Computed values

compound & symmetry & system & experiment & theory & remark & result \\
\hline
TiTa2 & I4/mmm & - & - & DFT-HSE06 & - & density of states within about 0.2 eV of the Fermi energy 1.473 states/eV per atom; Fermi velocity averaged over the Fermi surface 3.861 10⁵ m/s \\
BeLiN & P2$_1$/c & (001) surface, film 7.1 angstroms in thickness & - & DFT-HSE06 & - & valence band maximum below the vacuum level 5.57 eV \\
Ca5Cu2Cd & I4/mcm & neutral Cu vacancy, 32-atom cell, from the pure elements & - & DFT-r2SCAN & - & defect formation energy 0.64 eV \\
Co$_2$Hf$_3$Rh & Cmmm & (100) surface, film 9.0 angstroms in thickness & - & DFT-PBEsol & - & E$_{surf}$ 1.73 J/m2 \\
ordered Sn$_{0.25}$Ge$_{0.625}$Si$_{0.125}$ & Pm & V$_\text{Sn}^{0}$ (next to 2 Ge and 2 Si), 32-atom cell, chemical potentials of the pure elements & - & SOGGA & doubtful: it includes the strain energy of another functional's geometry & defect formation energy 3.08 eV \\
Bi$_2$Sr$_6$Zn & P$\bar{6}$2m & (10$\bar{1}$0) surface, film 15.3 angstroms in thickness & - & MACE-MPA-0 (machine-learned potential) & - & E$_{surf}$ 0.34 J/m2 \\
PbS$_3$Sn$_2$ & P$\bar{3}$m1 & (11$\bar{2}$0) surface, film 6.1 angstroms in thickness & - & sX-LDA & - & calculated energy band gap 0.00 eV \\
CdGeLi$_2$ & Fm$\bar{3}$m & V$_\text{Li}^{0}$, 32-atom cell, chemical potentials of the pure elements & - & DFT-r2SCAN & doubtful & defect formation energy 0.94 eV \\
Ga$_2$MnRu$_3$ & P2/m & - & - & AM05 & - & net magnetization 0.42 μB/atom \\
NiAs-type ScTe & - & - & - & WC & - & density of states within about 0.2 eV of the Fermi energy 0.802 states/eV per atom; Fermi velocity averaged over the Fermi surface 3.405 10⁵ m/s \\
AsCu$_4$LaP$_2$ & P4/nmm & Cu$_\text{La}^{0}$, 32-atom cell, chemical potentials of the pure elements & - & DFT-PBEsol & - & defect formation energy 4.70 eV \\
AgCa$_2$Y & P4mm & (110) surface, film 10.3 angstroms in thickness & - & r2SCAN+SOC & doubtful: it includes the strain energy of another functional's geometry & E$_{surf}$ 0.67 J/m2 \\
orthorhombic Cu$_2$GeSe$_3$ & - & Sb$_\text{Se}$ (next to 3 Cu and 1 Ge), substitution level 1/15 & - & vdW-DF2 & doubtful: it includes the strain energy of another functional's geometry & substitutional energy 0.96 eV \\
Bi$_2$LaPd & P4/nmm & - & - & BLYP & - & density of states within about 0.2 eV of the Fermi energy 0.664 states/eV per atom \\
AuCu3-type Tl$_3$Y & Pm$\bar{3}$m & (111) surface, film 8.1 angstroms in thickness & bulk Tl3Y (L1_2, Pm-3m): band gap = 0 eV (a metal, no gap) & DFT-PBEsol & - & calculated energy band gap 0.00 eV \\
TaNb2Mo3 & Pmma & - & - & SevenNet-0 (machine-learned potential) & - & E$_{form}$ -0.17 eV/atom \\
BiIn$_4$La$_3$O$_{12}$ & Pm & - & - & PBEsol+D3 & doubtful: it includes the strain energy of another functional's geometry & mixing enthalpy with respect to Pnma BiInO$_3$ and Pnma LaInO$_3$ -2.437 meV atom⁻¹ \\
GaGeMn & I4/mmm & (100) surface, film 7.8 angstroms in thickness & - & DFT-r2SCAN & - & work function Φ 4.49 eV \\
ScCoCuIn & F-43m & (110) surface, 6.6 Å film & - & N12 & - & density of states within about 0.2 eV of the Fermi energy 0.802 states/eV per atom; maximum local spin moment 0.019 μB \\
YAgSe2 & P-3m1 & (11-20) surface, 8.0 Å film & - & optB88-vdW & doubtful: it includes the strain energy of another functional's geometry & E$_{surf}$ 0.76 J/m2 \\
Sc6CuTe2 & P-62m & neutral Sc vacancy (11-fold site), 27-atom cell & - & r2SCAN-L & - & density of states within about 0.4 eV of the Fermi energy 1.138 states/eV per atom \\
211 MAX phase AlCNb$_2$ & - & Cd$_\text{Al}$, Cd doping level: 12.5% & - & DFT-r2SCAN & - & a 3.111 Å; c 14.05 Å; avg. dopant–NN distance (12 neighbors) 3.020 Å; per-atom volume change ΔV/V$_0$ 1.166 % \\
HfInZr$_6$ & P4/mmm & In$_\text{i}^{0}$, 32-atom cell, chemical potentials of the pure elements & - & TM & doubtful: it includes the strain energy of another functional's geometry & defect formation energy 2.23 eV \\
K3InBr4 & I4/mmm & (100) surface, 9.8 Å film & - & DFT (LDA) & - & valence band maximum below the vacuum level 5.08 eV \\
ErOs$_2$Si$_2$ & I4/mmm & (100) surface, film 4.1 angstroms in thickness & - & DFT-r2SCAN & doubtful: the cell isn't fully relaxed & work function Φ 4.52 eV \\
IrLa$_3$Mg$_3$Pd$_2$ & P$\bar{6}$2m & - & - & PET-OMat-S (machine-learned potential) & - & E$_{form}$ -0.64 eV/atom \\
In$_2$Mg$_5$Sn$_2$ & C2/m & - & - & DFT-PBEsol & - & lowest zone-center optical phonon frequency (negative if imaginary) 55.39 cm^-1 \\
CrNi$_7$ & P4/mmm & Mo$_\text{Cr}$, substitution level 1/4 & - & DFT-r2SCAN & doubtful: it includes the strain energy of another functional's geometry & substitutional energy -0.39 eV \\
GeI$_2$ & P6$_3$mc & two-dimensional structure, 1-layer-thick film & bulk GeI2 (P-3m1): band gap = 2.59 eV (optical measurement) & MS0 & - & calculated minimum direct energy gap 2.758 eV \\
CaGa$_3$Zn & - & (100)-oriented film, thickness ~8 Å, Sr replacing the outermost Ca atoms & - & DFT-HSE06 & - & calculated energy band gap 0.00 eV \\
MnNi$_3$ & R$\bar{3}$m & (0001) surface, film 4.0 angstroms in thickness & - & DFT-r2SCAN & - & work function Φ 4.60 eV \\
Au$_2$CuSc$_3$Zn$_3$ & P$\bar{6}$2m & (10$\bar{1}$0) surface, film 6.1 angstroms in thickness & - & DFT-PBEsol & - & calculated energy band gap 0.00 eV \\